How well do first-principles methods describe Ruddlesden–Popper Li2SrNb2O7 (Cmcm)?

### Volume
| source | value | notes |
|---|---|---|
| DFT (PBE) | 12.03 Å³/atom | calculated |
| DFT (PBEsol) | 11.64 Å³/atom | calculated |
| PET-MAD-S 1.6 (machine-learned potential) | 11.69 Å³/atom | calculated |
| DFT (r2SCAN) | 11.73 Å³/atom | calculated |
| hybrid DFT (HSE06) | 11.67 Å³/atom | calculated |
| MACE-MPA-0+D3(BJ) (machine-learned potential) | 11.99 Å³/atom | calculated |
| PET-OMat-S (machine-learned potential) | 12.24 Å³/atom | calculated |
| measured | 11.74 Å³/atom | diffraction |